| formula | space group | case | experimental value | functional | remark | result |
|---|---|---|---|---|---|---|
| cotunnite-type CaH2 | - | lutetium incorporated on the calcium sublattice (LuCa), 1/8 substitution | - | revTPSS | doubtful | net spin magnetization integrated over the cell 0.001 Bohr magnetons; maximum local spin moment 0.000 Bohr magnetons |
| Se3 Te1 W2 | P3m1 | chromium incorporated on the tungsten sublattice (CrW) (next to 6 Se), 1/8 substitution | - | SevenNet-l3i5 (machine-learned potential) | doubtful: it includes the strain energy of another functional's geometry | energy of substitution 0.50 eV |
| C2 Nb1 V1 | C2/m | - | - | DFT (PBEsol) | - | density of electronic states g(E) within roughly 0.4 eV on either side of the Fermi level 0.458 states/eV per atom |
| C54 TiSi2 (001) surface | - | film 8.6 angstroms in thickness | TiSi2 (Fddd): work function = 3.95 eV | DFT (PBE) | - | workfunction 3.67 eV |
| Ge1 Se2 | Fdd2 | - | Ge1 Se2 (P21/c): formation enthalpy = -102 kJ/mol (by combustion calorimetry in fluorine) | LAK | doubtful: it includes the strain energy of another functional's geometry | formation enthalpy -0.24 eV atom⁻¹ |
| Mg1 O3 Sn2 | P21/m | - | - | DFT (PBE) | - | lattice constant a 6.467 Å; lattice parameter b 3.981 Å; c 8.884 Å |
| In3GaSe2S2 | P3m1 | neutral In vacancy (next to 1 In and 3 Se), 32-atom cell | - | DFT (LDA) | doubtful | net spin magnetization integrated over the cell 0.000 Bohr magnetons; maximum local spin moment 0.000 Bohr magnetons |
| Ga1 S4 Sb3 Te2 | - | two-dimensional crystal | - | BLYP | doubtful | EA 4.09 eV |
| Hf1 Mo1 N2 | P-6m2 | neutral oxygen interstitial (O_{i}), calculated in a cell of 36 atoms | - | revPBE | - | density of electronic states g(E) within roughly 0.4 eV on either side of the Fermi level 0.453 states/eV per atom |
| O4 Si1 Sn1 | Cmmm | - | - | DFT (r2SCAN) | - | calculated smallest direct gap 3.023 eV |
| S3 Sb4 Te3 | Cm | two-dimensional crystal, 2-layer | - | PBE+D3(BJ) | - | cleavage energy Ecl 0.41 J m⁻² |
| KNaTaNbO6 | Pmmm | - | - | DFT (PBEsol) | - | electron effective mass m* 0.39 m₀ |
| arsenopyrite (FeAsS) | - | (001) surface, film 7.8 angstroms in thickness | - | DFT (LDA) | doubtful | workfunction 5.08 eV |
| Ag1 Mo1 | P21/m | niobium incorporated on the molybdenum sublattice (NbMo), 1/16 substitution | - | DFT (r2SCAN) | doubtful: it includes the strain energy of another functional's geometry | energy of substitution -0.40 eV |
| O2 Ru1 (100) surface | P42/mnm | film 8.9 angstroms in thickness | - | DFT (PBEsol) | - | average nearest-neighbor distance 1.911 Å; film thickness (nucleus to nucleus) 8.637 Å; shortest interatomic distance 1.890 Å |
| O4 Ti1 V1 (010) surface | Cmmm | film 6.4 angstroms in thickness | - | DFT (r2SCAN) | doubtful: it includes the strain energy of another functional's geometry | surface energy per unit area 0.29 J m⁻² |
| spinel ZnGa2O4 | - | neutral gallium-on-zinc antisite (GaZn), 28-atom host supercell, chemical potentials taken from the elemental phases | - | PET-OMat-S (machine-learned potential) | - | E_f 0.91 eV |
| As2 Ga2 Sc1 Ta1 | F222 | - | - | DFT (PBEsol) | - | formation enthalpy -0.48 eV atom⁻¹ |
| Au1 S1 Ta5 | F-43m | phosphorus incorporated on the sulfur sublattice (PS), 1/4 substitution | - | MACE-MPA-0 (machine-learned potential) | - | energy of substitution 0.21 eV |
| diamond-cubic Ge | - | neutral hydrogen interstitial (H_{i}), calculated in a cell of 54 atoms | - | PW91 | doubtful | density of electronic states g(E) within roughly 0.4 eV on either side of the Fermi level 0.068 states/eV per atom |
| Ag1 Cl1 (10-10) surface | P63mc | film 10.9 angstroms in thickness | Ag1 Cl1 (Fm-3m): electron affinity = 3 eV | DFT (PBEsol) | - | EA 4.90 eV |
| Al2 Ba1 Te4 (100) surface | I422 | film 12.7 angstroms in thickness | - | DFT (PBEsol) | - | average nearest-neighbor distance 2.758 Å; film thickness (nucleus to nucleus) 11.43 Å; shortest interatomic distance 2.622 Å |
| Be2 Ca1 Ge2 (100) surface | P4/nmm | film 6.0 angstroms in thickness | - | DFT (LDA) | - | workfunction 4.40 eV |
| Br1 Ca4 I3 Si1 | P-43m | - | - | DFT (LDA) | - | calculated band-gap energy 0.53 eV |
| B1 ScN | - | - | bulk modulus = 221 GPa (powder, synchrotron XRD in a diamond anvil cell to 53.9 GPa) | PET-OMAD-S+D3(BJ) (machine-learned potential) | - | bulk elastic modulus 205 GPa |
| Hg1 Te2 Zn1 | P3m1 | - | - | RPBE+D3(BJ) | - | calculated smallest direct gap 0.346 eV |
| AlGaAs2 | Cm | (010) surface, 6.0 Å film | - | DFT (r2SCAN) | - | VBM depth below vacuum 5.62 eV |
| As2 Be1 Sn1 (11-20) surface | R3m | film 5.9 angstroms in thickness | - | DFT (LDA) | - | average nearest-neighbor distance 2.315 Å; film thickness (nucleus to nucleus) 4.524 Å; shortest interatomic distance 2.188 Å |
| L12-ordered Cu3Ag | - | - | - | DFT (r2SCAN) | - | calculated band-gap energy 0.00 eV |
| Hg1 Na6 Sb1 | P-6m2 | - | - | DFT (PBEsol) | - | lattice constant a 6.863 Å; c 5.443 Å |
| B3 V2 | Cmcm | carbon incorporated on the boron sublattice (C_{B}) (site 3 of 3), x_C = 16.7% | - | revPBE | - | density of electronic states g(E) within roughly 0.4 eV on either side of the Fermi level 0.474 states/eV per atom |
| Heusler MnAu2Al (110) surface | - | film 4.5 angstroms in thickness | - | PW91 | - | workfunction 4.32 eV |